First-principles data

compound	space group	case	experiment	functional	result
Ba<sub>2</sub>O<sub>7</sub>Ta<sub>2</sub>	#63	-	-	r2SCAN	formation energy -3.3 eV per atom
cubic CaO<sub>3</sub>Si perovskite	-	-	CaO3Si (P-1): volume 13.36 Å³/atom (diffraction)	r2SCAN	volume per atom 9 Å³ per atom
Ag<sub>2</sub>Bi<sub>2</sub>La	#63	-	-	r2SCAN	B<sub>0</sub> 61 GPa
S<sub>4</sub>Sc<sub>2</sub>Zn	#227	-	-	r²SCAN+rVV10	B<sub>0</sub> 85 GPa
Gd-211 (BaCuGd<sub>2</sub>O<sub>5</sub>)	-	-	-	r2SCAN	maximum magnetic moment on an individual atom 6.86 μB; μ_0M_s 0.00 T; magnetic energy difference ΔE = E<sub>other</sub> − E<sub>FM</sub> (lowest-energy other order) -8 meV per magnetic atom
perovskite CrO<sub>3</sub>Sm	-	U: 5, valence: 3	-	r²SCAN+U, with Sm³⁺ and U = 5 eV	highest filled 4f level in r2SCAN+U -4.3 eV; position of the lowest unoccupied 4f level (r2SCAN+U) 1.7 eV
Th2Al	I4/mcm	(110) surface	-	r2SCAN	specific surface energy 1.4 J/m^2
Au<sub>3</sub>Sb	#59	(111) slab	-	r2SCAN	specific surface energy 0.5 J/m^2